Calculated properties

monoclinic InAuCl$_4$ [C2/m] / PBE+D3 (remark: doubtful) / hole mass (harmonic mean over directions): 3.735 m_e
orthorhombic germanium monosulfide [Pnma] / rSCAN / hole mass (harmonic mean over directions): 0.540 m_e [expt.: hole mass 1.59 m_e (orthorhombic layered, along b, 77 K, ARPES)]